Computed values

Bi<sub>2</sub>O<sub>6</sub>Sr [P6<sub>3</sub>/mcm, no. 193], (10-11) face, film thickness 6.6 Å; HSE06; ionization potential 7.91 eV
HfO<sub>8</sub>TiW<sub>2</sub> [Imm2, no. 44]; PBEsol; lowest optical phonon at the zone centre (negative if imaginary) 84.18 cm⁻¹
AlAs<sub>2</sub>In<sub>2</sub>P [I-4m2, no. 119], (100) face, film thickness 8.3 Å; r²SCAN; electron affinity 3.89 eV
AlRu<sub>6</sub>Ti<sub>5</sub> [Immm, no. 71]; r2SCAN+SOC; density of states within about 0.4 eV of the Fermi level 0.310 states/eV per atom
AuCuGa<sub>2</sub>La [Cmme, no. 67], substitutional Li impurity at the Au site, substitution level 1/6; r²SCAN; density of states within about 0.4 eV of the Fermi level 0.525 states/eV per atom
AlNbPd<sub>2</sub> [P4/mmm, no. 123], neutral Nb on the Al site, 32-atom supercell, referenced to the pure elements; r²SCAN; formation energy 2.68 eV
Ni<sub>2</sub>P<sub>2</sub>Sc [I4/mmm, no. 139]; r²SCAN; density of states within about 0.2 eV of the Fermi level 0.282 states/eV per atom
Sr3CaHf4O12 [Pm], Lu substituting for Hf (site 2 of 2), 1 in 8; AK13; net spin moment of the cell 1 μB; largest spin moment on one atom 0.119 μB
fcc Co, substitutional In dopant, substitution level 1/27; MS-B86bl (remark: doubtful: it includes the strain energy of another functional's geometry); substitution energy 1.11 eV
LaRhCuZn [R3m], (11-20) surface, 4.3 Å film; r²SCAN; calculated band gap 0.00 eV
BeCu2I4 [I-42m], (101) surface, 21.0 Å film; HSE06; surface energy 0.07 J/m²
NaO<sub>2</sub>Ru [Pnnm, no. 58]; OFR2; density of states within about 0.4 eV of the Fermi level 0.563 states/eV per atom
AlPt<sub>2</sub>Ti [P4/mmm, no. 123]; PET-OMat-S (machine-learned potential); lowest optical phonon at the zone centre (negative if imaginary) 75.03 cm⁻¹
Ni<sub>3</sub>Rh [Pm-3m, no. 221]; PET-OMat-S (machine-learned potential); bulk modulus 198 GPa
chalcopyrite P<sub>2</sub>SiZn [I-42d, no. 122]; HSE06; bulk modulus 92 GPa [experimental value: bulk modulus 97.5 GPa (powder)]
CrMo<sub>2</sub>W [P4mm, no. 99]; r²SCAN; density of states within about 0.2 eV of the Fermi level 0.516 states/eV per atom; mean Fermi velocity 4.188 10⁵ m/s
ClSbSe [P6<sub>3</sub>mc, no. 186], substitutional As impurity at the Se site, substitution level 1/18; r2SCAN+D4 (remark: doubtful: the moment doesn't fit the electron count, so bands are partly filled on this k-mesh); net spin moment of the cell 0.750 μB; largest spin moment on one atom 0.128 μB
FeSc<sub>5</sub> [C2/m, no. 12]; MS-PBEl; density of states within about 0.2 eV of the Fermi level 1.052 states/eV per atom
F<sub>6</sub>RuTl [R-3m, no. 166]; r²SCAN (remark: doubtful: it includes the strain energy of another functional's geometry); formation energy -2.08 eV per atom
C<sub>7</sub>Hf<sub>2</sub>Ta<sub>3</sub>V<sub>2</sub> [R3m, no. 160]; PBEsol; bulk modulus 304 GPa
IO<sub>5</sub>Sr<sub>2</sub> [C2, no. 5], (001) face, film thickness 16.9 Å; r²SCAN; surface energy 0.53 J/m²
Ti4AuC2Sb [P-6m2], (11-20) surface, 7.8 Å film; r2SCAN+SOC; density of states within about 0.2 eV of the Fermi level 0.570 states/eV per atom
scheelite O<sub>4</sub>ScV, (001) face, film thickness 13.2 Å; HISS; calculated smallest direct gap 4.845 eV [experimental value: bulk O4ScV (I41/amd): optical gap 3.49 eV (77 K, lowest band of the luminescence excitation spectrum)]
VMo2, (010) film, about 11 Å thick ({110} on the underlying cubic axes); PBEsol; density of states within about 0.2 eV of the Fermi level 0.872 states/eV per atom